LDA run on Fe1 O3 Sc1 in P4mm finished: maximum site-projected spin moment = 3.691 μ_B [experiment: Fe1 O3 Sc1 (R3c): ordered moment 3.71 μB (for Fe, roughly, at 5 K)]
HSE06 run on FeCuBi2O6 in R3 (remark: not the ground state; doubtful) finished: calculated band gap E_g = 0.34 eV
MACE-MPA-0 (machine-learned potential) run on Cr7 O12 Sr1 in Im-3 finished: B_0 = 180 GPa
PBEsol run on Ag3 Au1 Cd2 O8 in P-1 finished: mean atomic volume = 12.3 Å³/atom
TASK run on Al5 Au1 Mn4 in P4/mmm finished: magnetic moment per atom = 1.25 μB per atom
WC run on Cu1 Hf2 N4 Y1 in Cmcm (remark: doubtful: the gap is so narrow that the bands may be crossed or inverted) finished: calculated min. direct gap = 0.353 eV
rev-vdW-DF2 run on ZrSeTe in P-1 finished: enthalpy of formation = -1.13 eV per atom
HSE12 run on TaMnPd6 in P4/mmm, at 10 GPa finished: C13 = 181.5 GPa, C33 = 322.6 GPa, C44 = 131.9 GPa, maximum site-projected spin moment = 4.543 μ_B, isotropic Poisson ratio (VRH) = 0.302, speed of sound (longitudinal, polycrystalline) = 5.436 km s⁻¹
evGW0@r²SCAN run on Hf1 S1 Se7 Sn3 in Cm finished: calculated min. direct gap = 1.158 eV
PBEsol run on Bi1 Ga1 S2 in R-3m finished: mean atomic volume = 22.5 Å³/atom
MACE-MPA-0 (machine-learned potential) run on Co1 Mg1 Rh1 Zr1 in P-42m, using the MgZrRuRh cell parameters finished: B_0 = 101 GPa
r²SCAN+D3(BJ)-ATM run on O6 Si2 Sr1 Zn1 in R-3 finished: conduction-band effective mass = 0.54 m_e
HSE06 run on Pb4 S1 Se2 Te1 in R3m, R3m configuration, 30% heteroatomic pairs finished: D_calc = 7.970 g/cm³, average nearest-neighbour interatomic distance = 3.075 Å, lattice parameter a = 4.386 Å, lattice constant c = 86.00 Å
r2SCAN run on Ag2 Cd1 Se2 Si1 Te2 in Fmm2, -1% biaxial strain parallel to (001) finished: strain-induced change in total energy = 0.891 meV atom⁻¹, average in-plane stress (tensile positive) = -0.477 GPa
HSE06 run on Cs2 F6 Pb1 in Fm-3m finished: calculated band gap E_g = 5.84 eV
HISS run on CoZn in Pmmn (remark: doubtful: it relaxed to a cell whose proportions differ from the given one's by over 8%; without LO-TO splitting) finished: top zone-centre optical mode = 239 cm^-1
HSE12 run on Ba3 Cu6 Ge2 Si1 in C2/m finished: DOS near E_F (about ±0.4 eV) = 0.276 states/eV per atom
r2SCAN run on Li6PO5Br in F-43m, +1.5% biaxial strain in the (001) plane finished: conduction-band effective mass = 0.56 m_e
MACE-MPA-0 (machine-learned potential) run on Ni8 Si1 in I4/mmm finished: lowest zone-center optical phonon frequency (negative if imaginary) = 147.5 cm^-1
r2SCAN run on Au1 Ir1 Ni6 in P4/mmm finished: enthalpy of formation = 0.05 eV per atom
r2SCAN run on Co1 Fe2 Ga4 Ir4 Ni3 Zr2 in Fmm2 finished: magnetic moment per atom = 0.48 μB per atom
PET-OMAD-S (machine-learned potential) run on Ag5 Al2 in C2/c finished: lowest zone-center optical phonon frequency (negative if imaginary) = 65.04 cm^-1
r²SCAN+D3(BJ) run on C₄H₉NSe₃ in P2₁2₁2₁ finished: directional harmonic mean hole mass ⟨1/m_h*⟩⁻¹ = 1.274 m_e
PBEsol run on Mg1 Ni1 Rh6 in C2/m finished: mean atomic volume = 13.5 Å³/atom